Computed values

trigonal B$_{8}$N$_{5}$P$_{3}$ [P3m1]
functional: PBE+D3(BJ)
volume: 10.3 Å³ per atom

orthorhombic NbW$_{5}$ [Cmmm], external pressure of 3 GPa
functional: DFT (PBEsol)
volume: 15.8 Å³ per atom

trigonal InGa$_{5}$N$_{6}$ [P31m], biaxially strained by +1% in the (10$\bar{1}$0) plane
functional: PET-MAD-S 1.6+D3(BJ) (machine-learned potential)
volume: 12.0 Å³ per atom

YAlO3 [R-3c]
functional: DFT (PBE)
volume: 10.4 Å³ per atom
experimental value: YAlO3 (P63/mmc): volume = 12.34 Å³/atom (diffraction)

orthorhombic GeSi$_{2}$O$_{6}$ [C222], external pressure of 12 GPa
functional: r2SCAN meta-GGA
volume: 13.3 Å³ per atom

monoclinic In$_{2}$Ga$_{3}$AlP$_{6}$ [Cm], external pressure of 6 GPa
functional: r2SCAN meta-GGA
volume: 19.0 Å³ per atom

trigonal In$_{2}$NP [P3m1], external pressure of 1.5 GPa
functional: PET-OMat-S (machine-learned potential)
volume: 20.6 Å³ per atom

NiAs-type NiTe [P63/mmc]
functional: DFT (PBE)
volume: 18.6 Å³ per atom
experimental value: volume = 18.15 Å³/atom (diffraction)

Ga2TeSe [P-6m2]
functional: PBE+D3(BJ)
volume: 27.3 Å³ per atom

tetragonal Nb$_{2}$W$_{3}$ [I4/mmm]
functional: r2SCAN meta-GGA
volume: 16.6 Å³ per atom

monoclinic MgSn$_{3}$O$_{4}$ [Cm], uniaxial [001] strain of +2.4%
functional: r2SCAN+rVV10
volume: 16.1 Å³ per atom

tetragonal NaInTe$_{2}$ [I4/mcm], external pressure of 1 GPa
functional: r2SCAN meta-GGA
volume: 30.5 Å³ per atom
experimental value: NaInTe2 (I4/mcm) at ambient pressure: volume = 31.53 Å³/atom (diffraction)